crystal  space group  system  theory  remark  result  lab value
barium aluminum hafnium oxide (BaAl<sub>2</sub>Hf<sub>2</sub>O<sub>8</sub>)  P-3, trigonal  on the lattice of BaAl2Ti2O8  GGA-PBEsol  -  elastic Debye temperature θ<sub>D</sub> 233.9 K  -
lanthanum oxide (La<sub>3</sub>O)  P6<sub>3</sub>22, hexagonal  -  HSE06  -  average volume per atom 28.1 A^3/atom  -
USb2  P4/nmm  -  LDA  -  DOS within ~0.4 eV of E<sub>F</sub> 2.221 states/eV per atom; highest spin moment of any atom 1.666 μB  ordered moment = 1.88 μB (for U)
Ta<sub>6</sub>C<sub>3</sub>N  R3, rhombohedral  -  HSE06  doubtful: it includes the strain energy of another functional's geometry  formation energy -0.81 eV per atom  -
V<sub>2</sub>Os intermetallic  P-3m1, trigonal  -  r²SCAN  -  average volume per atom 13.4 A^3/atom  -
Mg<sub>4</sub>LaGa<sub>3</sub> intermetallic  P4/mmm, tetragonal  -  HISS  -  average volume per atom 22.7 A^3/atom  -
rubidium titanium tungsten nitride (Rb<sub>2</sub>TiWN<sub>4</sub>)  I-4, tetragonal  -  WC  -  theoretical lowest direct bandgap 1.838 eV  -
lead strontium calcium sulfide (Pb<sub>2</sub>SrCaS<sub>4</sub>)  P2/m, monoclinic  -  r²SCAN  -  harmonic average of the effective mass of holes over crystal directions 0.368 m_e  -
CdCr2GeO6  R3  -  GGA-PBEsol  -  arithmetic mean of the Voigt and Reuss shear moduli 85.75 GPa; VRH-averaged elastic modulus E 225.6 GPa; elastic stiffness constant C<sub>11</sub> 341.3 GPa; elastic stiffness constant C<sub>12</sub> 169.6 GPa; elastic stiffness constant C<sub>13</sub> 139.6 GPa; elastic stiffness constant C<sub>33</sub> 273.0 GPa  -
tetragonal BiOBr  -  -4.5% biaxial strain in the (001) plane, other dimensions held  rev-vdW-DF2  -  electron effective mass m* 0.41 m_e  -
In3AlGa2N3Sb3  P31m  -  r²SCAN  -  DOS within ~0.4 eV of E<sub>F</sub> 0.170 states/eV per atom  -
Cu<sub>5</sub>Hg<sub>2</sub>Al intermetallic  I4/mmm, tetragonal  -  TM  doubtful: the cell isn't fully relaxed  theoretical electronic band gap 0.00 eV  -